Simulation summary

compound & symmetry & case & method & remark & result & measured \\
\hline
Ge3Si & P3m1, no. 156 & -1.5% axial strain in the [0001] direction & GGA-PBEsol & - & cell volume per atom 21.7 Å³ per atom & - \\
SnSSe & - & two-dimensional structure & GGA-PBE & - & calculated band gap E_g 0.96 eV & - \\
Sn2SiC & R3m, no. 160 & at 2 GPa & r2SCAN+rVV10 & - & unit cell dimension a 3.594 Å; c lattice constant 20.74 Å; volumetric mass density 5.959 g cm⁻³; average nearest-neighbor distance 2.131 Å; shortest Si–neighbor distance in the first coordination shell 1.810 Å; longest Si bond length in the first coordination shell 1.810 Å & - \\
Cs2Ni3P2I2 & Fmm2, no. 42 & - & GGA-PBEsol & - & calculated band gap E_g 1.24 eV & - \\
Hf2TiSe6 & R-3 & +2.4% uniaxial strain along [11-20], other dimensions held & PBE+D3(BJ) & - & average nearest-neighbor distance 2.603 Å; shortest Ti–neighbor distance in the first coordination shell 2.583 Å; longest Ti bond length in the first coordination shell 2.599 Å & - \\
barium tin zirconium oxide (Ba2SnZrO6) & P4/mmm, no. 123 & - & HSE06@PBE & - & calculated E_g (direct) 4.285 eV & BaZr0.5Sn0.5O3 (alloy, Pm-3m): band gap = 4.2 eV (UV-vis diffuse reflectance at room temperature) \\
Ga7Te10 & R32 & +2.4% uniaxial strain along [1-100], other dimensions held & HSE06@PBE & - & calculated E_g (direct) 1.584 eV & - \\
PdWS3Se & P3m1, no. 156 & at 1.5 GPa & rev-vdW-DF2 & - & volume change -3.168 % & - \\
TiWNi2Si4 & P2/m & at 8 GPa & GGA-PBE & - & unit cell dimension a 4.407 Å; cell length b 3.384 Å; c lattice constant 6.864 Å; volumetric mass density 7.484 g cm⁻³; average nearest-neighbor distance 2.391 Å; shortest Ni–neighbor distance in the first coordination shell 2.327 Å & - \\
SnSi3O8 & Immm, no. 71 & - & SevenNet-l3i5 (machine-learned potential) & without LO-TO splitting & highest Γ-point phonon frequency 880 cm⁻¹ & - \\
SiC3O8 & P3m1, no. 156 & - & HSE06@PBE & - & calculated band gap E_g 4.20 eV & - \\
intermetallic LaPb3 & Pm-3m, no. 221 & - & GGA-PBEsol & doubtful & density of electronic states g(E) within roughly 0.2 eV on either side of the Fermi level 0.664 states/eV per atom; ⟨v_F⟩ 5.247 10⁵ m/s & - \\
HfP2S6 & Fdd2, no. 43 & - & HSE & - & calculated band gap E_g 3.30 eV & - \\
SiGe & P3m1, no. 156 & - & optB88-vdW & - & cell volume per atom 21.9 Å³ per atom & - \\
intermetallic Fe4Co3Pd & P4/mmm, no. 123 & - & EAM (force field) & - & cell volume per atom 11.8 Å³ per atom & - \\
lanthanum yttrium niobium oxide (LaYNb2O8) & C2, no. 5 & - & optB88-vdW & doubtful & electron effective mass 1.42 mₑ & - \\
Li4ZrTiSi2O10 & P4mm, no. 99 & +2.4% biaxial strain in (001), no Poisson relaxation & HSE & - & calculated E_g (direct) 5.272 eV & - \\
scandium niobium oxide (ScNbO4) & P21/c, no. 14 & - & PET-OMat-S (machine-learned potential) & - & K_0 192 GPa & - \\
tungsten tantalum nitride (W4TaN5) & I4/m, no. 87 & at 3 GPa & r²SCAN & - & cell volume per atom 10.5 Å³ per atom & - \\
SnGe4Te5 & R3m, no. 160 & - & revPBE & - & cell volume per atom 30.9 Å³ per atom & - \\
SrSnHfZrO6 & R3m, no. 160 & - & MACE-MPA-0 (machine-learned potential) & - & cell volume per atom 14.9 Å³ per atom & - \\
Ga5P4As & R3m, no. 160 & - & GGA-PBEsol & - & unit cell dimension a 3.877 Å; c lattice constant 47.47 Å; volumetric mass density 4.414 g cm⁻³; average nearest-neighbor distance 2.362 Å; shortest Ga–neighbor distance in the first coordination shell 2.351 Å; longest Ga bond length in the first coordination shell 2.443 Å & - \\
Ga3AlP2As2 & Amm2, no. 38 & -1.2% axial strain in the [010] direction & GGA-PBE & - & cell volume per atom 22.1 Å³ per atom & - \\
CsCl-type CsI & - & - & AM05 & - & cell volume per atom 49.2 Å³ per atom & volume = 47.62 Å³/atom (diffraction) \\
α-quartz SiO2 & P3221, no. 154 & - & HSEsol & - & calculated E_g (direct) 7.877 eV & SiO2 (P42/mnm): optical gap = 8.75 eV (single crystal, 290 K, optical absorption threshold) \\
Pt5SSe5Te4 & P3m1, no. 156 & - & PBE+D3(BJ) & - & unit cell dimension a 3.876 Å; c lattice constant 24.27 Å; volumetric mass density 10.06 g cm⁻³; average nearest-neighbor distance 2.579 Å & - \\
Al3P2As & Imm2 & - & GGA-PBEsol & doubtful & electron effective mass 0.31 mₑ & - \\
tin platinum sulfide (SnPtS4) & P2/m, no. 10 & - & PBE+D3(BJ) & - & volumetric mass density 6.105 g cm⁻³; average nearest-neighbor distance 2.428 Å; unit cell dimension a 5.302 Å; cell length b 3.628 Å; c lattice constant 6.251 Å; cell angle beta (conventional cell) 90.77 deg & - \\
magnesium beryllium selenide (MgBeSe2) & P63mc, no. 186 & - & PBEsol+D3(BJ) & doubtful; without LO-TO splitting & highest Γ-point phonon frequency 589 cm⁻¹ & - \\
strontium magnesium bromide (SrMgBr4) & P4/mmm, no. 123 & - & GW (G₀W₀@PBE) & - & calculated E_g (direct) 3.877 eV & - \\
cesium sodium chloride (CsNaCl2) & Cmcm, no. 63 & - & PET-MAD-S 1.6 (machine-learned potential) & - & cell volume per atom 30.7 Å³ per atom & - \\
FeCoB2 & Pmn21 & -1% biaxial strain in the (010) plane & revPBE & - & magnetization M 0.30 μ_B/atom & - \\